Computed values

With DFT (PBEsol), we obtain for dimanganese antimonide (#129) (ferromagnetic) a magnetization M of 1.62 μB per atom. When Mn2Sb (P4/nmm) is measured, the saturation moment per atom is 0.624 μB. With DFT (r2SCAN), we obtain for cotunnite (lead dichloride) ((001) plane strained biaxially by +4.5%) (remark: doubtful) a conduction-band effective mass of 0.95 m0. Calculations on InGaO2 (P3m1) with DFT (r2SCAN) (remark: doubtful) yield an average DOS within approximately ±0.2 eV of the Fermi level of 0.111 states/eV per atom. Calculations on demicheleite-(Br) (bismuth sulfide bromide) (#62) with GLLB-SC yield a conduction-band effective mass of 0.47 m0. Calculations on TiCo (#221) ((001) plane strained biaxially by -3%) with DFT (PBEsol) (remark: not the ground state; doubtful) yield a magnetization M of 0.21 μB per atom. With PET-OMat-S (machine-learned potential), we obtain for IrTiSi<sub>2</sub> (#31) an E<sub>form</sub> of -0.57 eV per atom. Calculations on PbZnTe<sub>2</sub> (#166) with DFT-LDA yield an average DOS within approximately ±0.2 eV of the Fermi level of 0.243 states/eV per atom and a mean Fermi velocity ⟨v<sub>F</sub>⟩ of 6.690 10⁵ m/s. Calculations on aluminum antimonide ((111) plane strained biaxially by +1%) with DFT (PBEsol) (remark: doubtful) yield a total (electronic + ionic) dielectric constant of 13.5. Experimentally, unstrained AlSb (F-43m) has a static permittivity of 12.04. With MACE-MPA-0+D3(BJ) (machine-learned potential), we obtain for MoW<sub>3</sub>S<sub>8</sub> (#44) a volume of 18.0 Å3/atom. Calculations on Ca<sub>2</sub>SrP<sub>2</sub>O<sub>8</sub> (#166) (uniaxial strain ε = +1.2% along [0001]) with r2SCAN+rVV10 yield a calculated lowest direct band-gap energy E<sub>dir</sub> of 6.131 eV. Calculations on MoAl5 (P6322) with PET-MAD-S 1.6 (machine-learned potential) yield a bulk modulus B of 123 GPa. With MACE-MPA-0 (machine-learned potential), we obtain for Co<sub>10</sub>NiCu (#156) a volume of 11.0 Å3/atom. Calculations on Hf<sub>5</sub>WN<sub>6</sub> (#123) with DFT (PBE) (remark: doubtful: it includes the strain energy of another functional's geometry) yield an E<sub>form</sub> of -1.50 eV per atom. With DFT (PBE), we obtain for AgAlSSe (#9) a volume of 23.4 Å3/atom. Calculations on TiCoSi (#189) (uniaxial strain ε = -3% along [1-100]) with DFT (PBE) yield a mean transverse strain ε<sub>trans</sub> of 0.884 %. Calculations on table salt with r2SCAN+rVV10 yield an E<sub>form</sub> of -2.15 eV per atom. Experimentally, it has a formation enthalpy of -411.2 kJ/mol (298 K, Kubaschewski thermochemical tables). With DFT (PBE), we obtain for LiSnTeSe (#160) an average DOS within approximately ±0.2 eV of the Fermi level of 0.329 states/eV per atom and a mean Fermi velocity ⟨v<sub>F</sub>⟩ of 6.090 10⁵ m/s. With optB86b-vdW, we obtain for Co4AgCu3 (I4/mmm) (+2.4% uniaxial strain along [001], other dimensions held) a magnetization M of 0.86 μB per atom. With PET-OMat-S (machine-learned potential), we obtain for Au<sub>2</sub>Ga<sub>2</sub>SeTe<sub>3</sub> (#42) (remark: without LO-TO splitting) a highest-frequency Γ mode without LO–TO splitting of 269 cm⁻¹. With DFT (PBEsol), we obtain for Zr2Nb4C3N3 (P3m1) (+2.4% biaxial strain in the (10-10) plane) an average DOS within approximately ±0.4 eV of the Fermi level of 0.325 states/eV per atom. Calculations on HfPtS<sub>2</sub>Se<sub>2</sub> (#156) with PBE+D3(BJ) (remark: doubtful: the gap is so narrow that the bands may be inverted) yield a conduction-band effective mass of 0.50 m0. Calculations on PbCaF<sub>4</sub> (#166) with DFT (PBE) yield a density of 5.588 g/cm^3, an average nearest-neighbor distance of 2.421 Å, a cell length a of 4.078 Å, a lattice constant c of 40.03 Å and an average Pb-site bond length (8 nearest neighbors) of 2.567 Å. With DFT (PBE), we obtain for 4H-zinc(II) sulfide ((0001) plane strained biaxially by +1.2%) a wavenumber of the lowest-lying optical phonon at the Brillouin zone centre (negative if imaginary) of 52.35 cm⁻¹ and a direction-averaged optical dielectric constant of 5.901. As measured, unstrained ZnS (zinc blende, F-43m) has an electronic permittivity of 5.1. Calculations on Ni<sub>2</sub>GeSi (#26) with PET-MAD-S 1.6 (machine-learned potential) yield a volume of 12.6 Å3/atom.